Simulation summary

Compound & Space group & Method & Result & measured \\
\hline
PbS & Immm & r²SCAN & calculated smallest direct band-gap energy E$_g$,dir 1.08 eV & PbS (rocksalt, Fm-3m): smallest direct gap 0.41 eV (300 K) \\
Tl$_2$HgGeSe$_4$ & I-42m & HSE06 & calculated smallest direct band-gap energy E$_g$,dir 1.17 eV & - \\
BeNF$_7$ & Cmc2$_1$ & HSE06 & calculated smallest direct band-gap energy E$_g$,dir 5.28 eV & - \\
Cd$_2$PI & P-42c & HSE06 & calculated smallest direct band-gap energy E$_g$,dir 1.88 eV & - \\
RbTlTe$_2$O$_6$ & R3m & HSE06 & calculated smallest direct band-gap energy E$_g$,dir 0.80 eV & - \\
KPt$_3$(CN)$_7$ & C2 & HSE06 & calculated smallest direct band-gap energy E$_g$,dir 4.37 eV; calculated E$_{gap}$ with SO coupling 4.04 eV & - \\
Sr2GeSe4 & Ama2 & HSE06 & calculated smallest direct band-gap energy E$_g$,dir 2.71 eV & band gap 2.0 eV (optical) \\
CsKLa$_2$O$_4$ & Pm & PBEsol & calculated smallest direct band-gap energy E$_g$,dir 3.48 eV & - \\
Na$_2$O$_2$ & P-62m & HSE06 & calculated smallest direct band-gap energy E$_g$,dir 4.45 eV & - \\
MgZnGe$_2$As$_4$ & I-4 & r²SCAN+rVV10 & calculated smallest direct band-gap energy E$_g$,dir 0.82 eV & - \\
RbMoO$_3$(IO$_3$) & Pna2$_1$ & r²SCAN & calculated smallest direct band-gap energy E$_g$,dir 2.83 eV & band gap 3.1 eV (approximate) \\
CsNbB$_2$O$_6$ & Pmn2$_1$ & r²SCAN & calculated smallest direct band-gap energy E$_g$,dir 4.01 eV & - \\
Si$_4$CH$_3$Cl & P3 & HSE06+D3 & calculated smallest direct band-gap energy E$_g$,dir 2.42 eV; crystal density 1.95 g/cm^3; E$_{hull}$ (compound itself excluded from the hull) 68 meV/atom & - \\
NbS$_2$Cl$_2$ & Cm & HSE06 & calculated smallest direct band-gap energy E$_g$,dir 2.09 eV & - \\
LiGaGe$_2$O$_6$ & R3 & HSE06 & calculated smallest direct band-gap energy E$_g$,dir 5.18 eV; crystal density 5.68 g/cm^3; E$_{hull}$ (compound itself excluded from the hull) 56 meV/atom & - \\
ThSe$_2$ & P2$_1$/m & HSE06 & calculated smallest direct band-gap energy E$_g$,dir 0.88 eV & - \\